Simulation summary

According to r²SCAN, TiCo2Al2 (space group R3m) (-2% [0001] uniaxial strain) has a calculated band gap Eg of 0.0 eV.

According to LDA, hexagonal close-packed aluminum (+1.6% [0001] uniaxial strain) has a density of states within about 0.2 eV of the Fermi energy of 0.422 states/eV per atom and a mean carrier speed at the Fermi energy of 14.73 10⁵ m/s.

According to LDA, NbW7 (space group P4/mmm) (at 16 GPa) has a calculated band gap Eg of 0.0 eV.

At the r2SCAN+rVV10 level, Ni3AuSn2 (space group P6/mmm) (remark: doubtful: it includes the strain energy of another functional's geometry) shows a heat of formation of -0.1 eV atom⁻¹.

According to PET-OMat-S (machine-learned potential), rutile titanium dioxide has a volume of 11 Å³ per atom. Measurements on it find a volume of 10.41 Å³/atom (diffraction).

At the r²SCAN level, CaCuBi (space group P63mc) (remark: doubtful: it relaxed to a cell whose proportions differ from the given one's by over 8%) shows a volume of 25 Å³ per atom.

According to PBEsol, Pt2PdFe9 (space group P4/mmm) (-1% [001] uniaxial strain) has a calculated band gap Eg of 0.0 eV.

According to PBEsol, Ta3Zr2Fe2 (space group C2/m) (under biaxial strain of +1.2% in the (001) plane) has a calculated band gap Eg of 0.0 eV.

According to r²SCAN, NiAg2Cu3Sn6 (space group P3m1) has a reflectivity at 589 nm of 72.57 %, an index of refraction n for 589 nm light of 2.389, an imaginary part of the refractive index at 589 nm of 4.832, an index of refraction n for 193 nm light of 0.854 and an imaginary part of the refractive index at 193 nm of 1.938.

At the rev-vdW-DF2 level, IrAlCl6 (space group C2/m) (remark: doubtful) shows a hole effective mass (harmonic mean over directions) of 2.804 m_e.

At the r²SCAN level, Pb2Hg3SeTe4 (space group Immm) shows a heat of formation of -0.2 eV atom⁻¹.

According to LAK, Y6Ga2CN (space group P4/mmm) has a density of states within about 0.2 eV of the Fermi energy of 0.302 states/eV per atom.

At the PBEsol level, Ge5Si4C (space group Imm2) (under biaxial strain of -0.5% in the (001) plane) shows a calculated band gap Eg of 0.0 eV.

According to HSE06+D3(BJ), ordered InAl0.5Ga0.5Se3 (space group R3m) (uniaxially strained by +1.5% along [11-20], zero transverse strain) has a calculated minimum vertical band gap of 1.371 eV.

According to PBEsol, MgVN2 (space group R-3m) (spins antiparallel between neighbouring (10-11) planes) has a volume of 9 Å³ per atom.

At the PBEsol level, TlSe-type In0.5Ga0.5Se (I4cm before relaxation) shows a heat of formation of -0.5 eV atom⁻¹.

At the r²SCAN level, Li3N (space group Pm-3m) shows an optical absorption threshold at 10 per micron of 2.706 eV, a reflectivity at 589 nm of 21.08 %, an index of refraction n for 589 nm light of 2.691, an imaginary part of the refractive index at 589 nm of 0.125, an index of refraction n for 193 nm light of 0.774 and an imaginary part of the refractive index at 193 nm of 1.247. When Li3N (P6/mmm) is measured, the refractive index is 2.12 (at 589 nm, only one index listed).

According to GFN1-xTB (tight binding), ordered InP0.5As0.5 (space group Pm) has a Debye temperature (elastic) of 211.1 K.

At the PET-OMat-S (machine-learned potential) level, Be3Hg2Zn3S8 (space group P3m1) (remark: without LO-TO splitting) shows a top zone-centre optical mode of 606 1/cm.

According to PBEsol, Mn2HgS2Te (space group I-4m2) (remark: not the ground state) has a magnetization M of 1.6 μ_B/atom.

At the HSE06 level, Mn2Rh3Ge (space group P-3m1) (under 9 GPa pressure) shows a calculated band gap Eg of 0.0 eV.

At the r²SCAN level, Ti2MnIr2PdAl2 (space group P-4m2) (+0.8% biaxial strain in the (001) plane) shows a volume of 14 Å³ per atom.

At the PET-OMat-S (machine-learned potential) level, TaWCo6 (space group Pmm2) shows a bulk modulus K of 237 GPa.

According to PET-OMat-S (machine-learned potential), PbPr2Sc2O7 (space group I4/mmm) has a volume of 14 Å³ per atom.